First-principles data

[rev-vdW-DF2] GePBr in P6_3mc, at p = 1 GPa: cell volume per atom = 22.3 Å³/atom
[BEEF-vdW] titanium niobium germanide Ti3Nb3Ge4 in Amm2, under biaxial strain of +1% in the (001) plane: cell volume per atom = 16.7 Å³/atom
[HSE06] YPd2In3 intermetallic in P6/mmm: cell volume per atom = 21.2 Å³/atom
[SCC-DFTB (tight binding)] Ag: cell volume per atom = 19.3 Å³/atom; vs experiment: volume = 16.87 Å³/atom (diffraction)
[PBEsol] Mn5PtCo6 intermetallic in Cmmm: cell volume per atom = 11.4 Å³/atom
[PBEsol] NiAgCu3 intermetallic in Cm: cell volume per atom = 12.2 Å³/atom
[HSE12s] LaPd2SbAs in P4/nmm: cell volume per atom = 21.1 Å³/atom
[LDA] alpha-Li3N, under biaxial strain of -2% in the (0001) plane: cell volume per atom = 10.4 Å³/atom; vs experiment: unstrained Li3N (P6/mmm): volume = 11.36 Å³/atom (diffraction)